DFT results

Within DFT-PBEsol, LaGaO3 (Imma) is found to have a volume of 11.7 Å³/atom. In experiments on LaGaO3 (Pnma), the volume is 11.78 Å³/atom (diffraction).